Simulation summary

HSE12s predicts that the magnesium vanadium oxide MgV5O12 [C2] ([100] axis strained by +2%, remaining dimensions unchanged) has a largest atomic spin magnetic moment of 2.337 Bohr magnetons, a strain energy per atom of 1.810 meV/atom and a σ (uniaxial, tension positive) of 2.129 GPa. HSE06 predicts that La4SbSnTe2 [P2/m] (with the lattice vectors of La4SnAsTe2) has an elastic-constant Debye temperature TD of 233.7 K. r2SCAN predicts that the rhodium bismuth selenide RhBiSe [P213] (under 3 GPa) (remark: doubtful: the result may have an error that comes from the set-up or the analysis) has an electron effective mass of 1.04 m₀. HSE12s gives intermetallic TiV2W [Immm] (-2% equibiaxial strain in (100)) a calculated band gap of 0.00 eV. SevenNet-0 (machine-learned potential) gives Pb5Mg2Se2Te5 [R3m] a V/N of 31.1 Å³ per atom. PET-OMat-S (machine-learned potential) predicts that Pt3In2 [P63/mmc] (-2% uniaxial strain along [1-100]) has a V/N of 19.3 Å³ per atom. MACE-MPA-0 (machine-learned potential) gives the scandium silver arsenide ScAg5As [P4/mmm] an elastic stiffness c44 of 22.01 GPa, a νH of 0.382, a polycrystalline P-wave velocity of 3.428 km/s, an aggregate shear-wave velocity VS of 1.499 km/s and an elastic-constant Debye temperature TD of 186.4 K. HSEsol gives NiOF3 [C2/m] (-2.4% uniaxial strain along [010]) (remark: doubtful: the run may have ended in a false, metastable or unconverged electronic or spin state) a largest atomic spin magnetic moment of 1.177 Bohr magnetons. PET-OMat-S (machine-learned potential) predicts that the lanthanum nitride LaN2 [Fm-3m] has a lowest optical phonon frequency at Γ (imaginary shown as negative) of 268.9 cm^-1. PBEsol gives a sheet of SnSe (+6% biaxial strain in its plane) a valence band maximum below the vacuum level of 4.96 eV. rev-vdW-DF2 gives BiS2 [C2/m] (remark: doubtful) a hole effective mass (harmonic mean over directions) of 0.368 m₀. HSEsol predicts that ordered In0.5Ga0.5S [P3m1] (with the lattice vectors of InGaSe2) has an electron effective mass of 0.21 m₀. MACE-MPA-0 (machine-learned potential) gives Ca2NbBiO6 [R3] (remark: without LO-TO splitting) a highest phonon wavenumber at q = 0 (without LO–TO splitting) of 683 cm^-1. PBEsol+DMFT gives intermetallic CrPd3 [I4/mmm] a largest persistent d-electron local moment in the paramagnet of 4.263 Bohr magnetons and a largest equal-time local magnetic moment of any d shell of 4.363 Bohr magnetons. PBEsol+DMFT predicts that Ti2Co3Ge [P63/mmc] has a largest persistent d-electron local moment in the paramagnet of 0.136 Bohr magnetons, a largest equal-time local magnetic moment of any d shell of 1.625 Bohr magnetons and an effective mass enhancement of 1.302. PET-MAD-S 1.6 (machine-learned potential) gives intermetallic ZrTi6Sn4 [R-3m] (+2% equibiaxial strain in (0001)) a strain energy per atom of 10.53 meV/atom and a direction-averaged in-plane stress σip (positive for tension) of 4.181 GPa. BLYP predicts that intermetallic LaZnPb [P63mc] (remark: doubtful: it includes the strain energy of another functional's geometry) has a ΔEf of -0.38 eV per atom. r²SCAN+D3(BJ) predicts that β-O (+1% equibiaxial strain in (0001)) (remark: doubtful: two programs disagree under rVV10) has a V/N of 18.6 Å³ per atom. PBEsol gives intermetallic YAg2Zn [C2/c] a mass density of 7.982 g cm⁻³, an average nearest-neighbour interatomic distance of 2.706 Å, an a of 5.266 Å, a lattice parameter b of 12.85 Å, a c lattice constant of 5.194 Å and a conventional unit-cell parameter β of 118.9 deg. PBEsol gives Cu2ZnSi2 [C2/m] a calculated band gap of 0.00 eV. HSEsol predicts that the lithium lead fluoride Li2PbF6 [R3] has a V/N of 12.2 Å³ per atom. CHGNet 0.3.0 (machine-learned potential) predicts that Pd2In3 [P-3m1] (+2.4% biaxial strain in the (0001) plane) has a strain energy per atom of 4.419 meV/atom and a direction-averaged in-plane stress σip (positive for tension) of 1.483 GPa. MACE-MPA-0 (machine-learned potential) gives Se5Te2Zn7 [R3m] a bulk modulus B of 51 GPa. r2SCAN gives intermetallic Cd2Zn3Ga3 [R32] (biaxially strained by +3% in the (0001) plane, cell otherwise fixed) a calculated band gap of 0.00 eV. r2SCAN gives the lanthanum molybdenum nitride LaMoN3 [P21/m] (-1% equibiaxial strain in (001)) a strain energy per atom of 2.058 meV/atom and a direction-averaged in-plane stress σip (positive for tension) of -1.866 GPa. As measured, UAs (phase not stated) has an ordered moment of 2.2 μB (for U, 4.2 K, +--+ antiferromagnetic structure, neutron diffraction). LDA predicts that the uranium arsenide UAs [P63/mmc] has a DOS within ~0.2 eV of EF of 3.756 states/eV per atom, a Fermi-surface average of vF of 0.630 10⁵ m/s, a spin polarization near EF of 87.88 %, a largest atomic spin magnetic moment of 2.101 Bohr magnetons and a ΔE relative to Pm-3m of 471.6 meV/atom. r2SCAN predicts that BaCrFeP2O8 [R3] has a V/N of 12.1 Å³ per atom. EAM (force field) predicts that TaCu2 [I4/mmm] has a V/N of 13.4 Å³ per atom. HSE06+D3 predicts that C14H12N2O4 [P-1] (-1.6% equibiaxial strain in (001)) has a largest O–ligand distance in the first coordination shell of 1.227 Å and a relative change in the (001) interplanar spacing of 2.680 %. In the lab, C12H4I4O2S4 (P-1) shows a volume of 17.76 Å³/atom (300 K, diffraction). rVV10 predicts that C12H4I4O2S4 [P-1] has a V/N of 16.7 Å³ per atom. MACE-MPA-0 (machine-learned potential) gives intermetallic RuNiCoGa [F-43m] a GH of 49.75 GPa, a Hill Young's modulus EH of 137.6 GPa, an elastic stiffness c11 of 211.5 GPa, an elastic stiffness c12 of 187.2 GPa, an elastic stiffness c44 of 114.1 GPa and a νH of 0.383. PBEsol gives AsIn6NP4 [P3m1] an elastic stiffness c44 of 26.39 GPa, a νH of 0.314, a HV (empirical estimate) of 4.386 GPa, a polycrystalline P-wave velocity of 4.549 km/s, an aggregate shear-wave velocity VS of 2.369 km/s and an elastic-constant Debye temperature TD of 273.2 K.